Crystal & Symmetry & System & Theory & Remark & Result & measured \\
\hline
MgSnTeO6 & P312 & - & MACE-MPA-0 (machine-learned potential) & - & C44 41.43 GPa; ν_H 0.292; aggregate compressional wave velocity V_P 5.793 km s⁻¹; polycrystalline shear wave velocity 3.137 km s⁻¹; θ_D^el 452.3 K & - \\
15R-ZnS & R3m & +0.8% biaxial strain in the (0001) plane & DFT-r2SCAN & - & average volume per atom 19.8 Å3/atom & unstrained ZnS (15-layer polytype, R3m): volume = 19.85 Å³/atom (diffraction) \\
BeCd4S5 & I-4, No. 82 & at 2 GPa & DFT-r2SCAN & - & average volume per atom 22.0 Å3/atom & - \\
LiLuTe2 & R-3m, No. 166 & - & LDA (VWN) & - & directional harmonic mean hole mass ⟨1/m_h*⟩⁻¹ 0.304 m_0 & - \\
Zr3TiNb2N6 & C2/m, No. 12 & - & DFT-HSE06 & - & formation enthalpy -1.55 eV/atom & - \\
TaNb2WP4 & Pmm2, No. 25 & - & OFR2 & - & formation enthalpy -0.87 eV/atom & - \\
Bi2ScO4F & C2/m, No. 12 & - & r2SCAN+D3(BJ)-ATM & - & static dielectric constant 50.2 & - \\
MgGeZn2O4 & Pmm2 & - & MACE-MPA-0 (machine-learned potential) & - & average volume per atom 14.1 Å3/atom & - \\
BaPb2SrO4 & Cmmm, No. 65 & - & LDA (VWN) & doubtful & conduction-band effective mass 0.14 m_0 & - \\
CoAu2CuSn2 & Immm, No. 71 & -0.75% uniaxial strain along [100] & DFT-HSE06 & not the ground state; doubtful & strain energy 0.278 meV per atom; σ_uniaxial (tensile > 0) -0.655 GPa & - \\
CsCdBiBr6 & P312, No. 149 & - & DFT (LDA) & - & directional harmonic mean hole mass ⟨1/m_h*⟩⁻¹ 3.265 m_0; polycrystalline shear modulus in the Voigt-Reuss-Hill approximation 3.58 GPa; isotropic Young's modulus in the Voigt–Reuss–Hill (VRH) scheme 9.73 GPa; C11 27.02 GPa; C12 17.34 GPa & - \\
AcGaF6 & R-3m, No. 166 & - & PET-MAD-S 1.6+D3(BJ) (machine-learned potential) & - & average volume per atom 12.5 Å3/atom & - \\
lithium stannate (Li2SnO3) & Cmmm, No. 65 & - & DFT-PBEsol & - & conduction-band effective mass 0.34 m_0 & - \\
BaSr2SnO & P4/mmm, No. 123 & - & DFT-HSE06 & - & calculated band gap 0.00 eV & - \\
Hf2SnGeO8 & Cmmm, No. 65 & - & GW (G0W0 from r2SCAN) & - & calculated minimum direct band gap 3.953 eV & - \\
AsCl2Br & P1, No. 1 & at 4 GPa & HSE06+D3 & - & unit cell dimension a 3.851 Å; cell length b 5.240 Å; c-axis length 5.954 Å; calculated density 3.684 g/cc; mean distance to the closest neighbouring atom 2.231 Å; minimum first-shell distance around As 2.192 Å & - \\
SrZn5 & P6/mmm, No. 191 & - & DFT-r2SCAN & - & lowest zone-centre optic mode frequency (negative when imaginary) 93.73 1/cm & - \\
In2AlP2As & P3m1, No. 156 & - & TM & - & conduction-band effective mass 0.10 m_0 & - \\
HfZr3CN3 & Pm-3m, No. 221 & - & DFT (LDA) & without LO-TO splitting & highest Γ-point phonon frequency 567 1/cm & - \\
CsScSTe & R3m, No. 160 & - & WC & - & formation enthalpy -1.48 eV/atom & - \\
Na2HgSiS4 & I-42m, No. 121 & - & HISS & - & calculated band gap 2.88 eV & - \\
Sn3Ge3S2Se2Te2 & Cm, No. 8 & - & DFT-r2SCAN & doubtful: it relaxed to a cell whose proportions differ from the given one's by over 8% & formation enthalpy -0.23 eV/atom & - \\
nickel trifluoride (NiF3) & Pm-3m, No. 221 & - & optB88-vdW & - & lowest zone-centre optic mode frequency (negative when imaginary) -57.37 1/cm & - \\
In2Al4P3Sb3 & P3m1, No. 156 & - & MACE-MPA-0 (machine-learned potential) & - & average volume per atom 26.6 Å3/atom & - \\
MgBeSi2P4 & I-4 & - & DFT-r2SCAN & without LO-TO splitting & highest Γ-point phonon frequency 519 1/cm & - \\
Cd2Hg2SeS3 & C2 & - & DFT-r2SCAN & without LO-TO splitting & highest Γ-point phonon frequency 276 1/cm & - \\
RbAsF4 & C2, No. 5 & - & DFT-PBEsol & - & calculated band gap 4.73 eV & - \\
YPdAuAg & I-4m2 & - & PET-MAD-S 1.6 (machine-learned potential) & - & C44 49.41 GPa; ν_H 0.369; aggregate compressional wave velocity V_P 3.553 km s⁻¹; polycrystalline shear wave velocity 1.621 km s⁻¹; θ_D^el 203.8 K & - \\
Li3LaSb2 & P-3m1 & - & DFT-PBEsol & - & lowest zone-centre optic mode frequency (negative when imaginary) 86.65 1/cm & - \\
BaNiO2 & Cmcm & +1.2% shear strain between [001] and [010] & DFT-PBEsol & - & strain energy 0.148 meV per atom; shearing stress (τ) 0.259 GPa & - \\
Ti2AlAg & P4/mmm, No. 123 & - & DFT-PBEsol & - & θ_D^el 306.2 K & - \\
IrPt & Pmma, No. 51 & - & HSEsol & doubtful & mean carrier speed at the Fermi energy 4.099 10⁵ m/s & - \\